inverse spinel Zn2SnO4 (Imma), B interstitial (B_i)
functional: r2SCAN meta-GGA
remark: may include the filling of a band, with the framework broken
interstitial boron binding energy: -1.57 eV

MnSbSe4 (C2/m)
functional: r2SCAN+rVV10
interlayer slip barrier per unit area: 1.58 meV/Å^2
barrier height for layer gliding (at the higher-barrier gap where there are two): 1.58 meV/Å^2

Zr2ZnAl3 (Cmmm)
functional: r2SCAN meta-GGA
mass density: 5.11 g/cm3
energy relative to the most stable decomposition products: 85 meV per atom
E_coh per atom: 4.43 eV per atom
electronic DOS g(EF): 0.44 per eV per atom

Zr4CoCu (I422)
functional: r2SCAN meta-GGA
net magnetic moment μ: 0.00 μB per atom

WC-type RuB
functional: r2SCAN meta-GGA
modulus of rigidity (G): 193 GPa
E-modulus: 483 GPa

UBr3F (C2/m)
functional: r2SCAN+rVV10
remark: the magnetic order is undecided
maximum on-site magnetic moment: 1.55 μ_B
saturation magnetisation μ_0M_s: 0.16 T
energy advantage of parallel spin alignment over the best alternative arrangement: 0.0 meV per magnetic atom

NaSnP (P6_3mc)
functional: HSE06+D3
calculated minimum vertical gap between the valence and conduction bands: 2.08 eV
calculated band gap including spin-orbit coupling: 1.03 eV
mass density: 4.02 g/cm3
energy relative to the most stable decomposition products: -25 meV per atom
experiment: band gap = 0.95 eV (powder, diffuse reflectance)

La3Au4(3-2-12) surface (R-3)
functional: r2SCAN meta-GGA
WF: 3.07 eV

Ti3VGa2N2(0001) surface (P3m1), slab: large
functional: r2SCAN meta-GGA
r²SCAN adsorption energy of F: -3.02 eV

ZrCo2Si2(103) surface (I4/mmm), NSP calculation
functional: DFT (PBEsol)
surface energy per unit area: 2.28 J m-2

TiW7 (Im-3m), C interstitial (C_i)
functional: r2SCAN meta-GGA
interstitial carbon binding energy: -0.88 eV
volume change on inserting one C atom: 7.9 Å³
net spin moment change of the simulation cell after inserting one carbon atom: 0.00 μ_B

Ge3N4 (P31c), Cr on Ge's site
functional: r2SCAN, against HSE06's band edges
depth of the donor charge transition level from the CBM: 2.79 eV
acceptor transition level relative to the valence band maximum: 3.15 eV
energy separation between the deepest defect level and the nearest band edge: 1.00 eV
defect-related photoluminescence (PL) peak energy: 2.18 eV
defect capture barrier Eb (classical): 1.96 eV

CrB-type YGe
functional: r2SCAN+rVV10
mean atomic volume: 22.5 Å³ per atom

V5B6 (Cmmm)
functional: r2SCAN meta-GGA
weighted surface energy of the Wulff shape: 3.416 J m-2
flatness of the Wulff construction: 1.03
elongation of the equilibrium morphology: 1.08
ECS sphericity: 0.92
formation energy ΔEf for a 5 nm crystallite: -0.650 eV per atom

HgCd4Te5 (R3m)
functional: r2SCAN meta-GGA
calculated Eg: 0.60 eV
experiment: HgCd4Te5 (alloy, F-43m): band gap = 1.05 eV (300 K, optical transmission)

Cs4KBi4 (C2/m)
functional: r2SCAN+rVV10
mean atomic volume: 49.6 Å³ per atom

ZrMoN (P4/nmm)
functional: r2SCAN meta-GGA
formation energy: -1.27 eV per atom

Sr4LaO(BO3)3 (Cm)
functional: r2SCAN, for its lowest face
surface energy γ: 0.66 J m-2

Nb3N2 (Immm)
functional: r2SCAN+rVV10
formation energy: -1.13 eV per atom

ordered CdSe0.8S0.2 (Imm2)
functional: r2SCAN+rVV10
net magnetic moment μ: 0.00 μB per atom

CuAu-ordered GaAs0.5P0.5
functional: HSE06 hybrid DFT
calculated minimum vertical gap between the valence and conduction bands: 1.96 eV
experiment: GaAs0.5P0.5 (alloy, F-43m): smallest direct gap = 2.04 eV (polycrystal, 1e+17 carriers per cm³, 300 K, electroreflectance)

SrNi5As3(130) surface (Cmcm), NSP calculation
functional: r2SCAN meta-GGA
surface energy per unit area: 1.16 J m-2

CuCr2O4 (I4_1/amd)
functional: r2SCAN+rVV10
bulk modulus K: 187 GPa
experiment: bulk modulus = 152 GPa (powder, 300 K, diamond-cell X-ray diffraction in helium)

SmMgCo(170) surface (Cmcm)
functional: r2SCAN meta-GGA
surface energy per unit area: 1.03 J m-2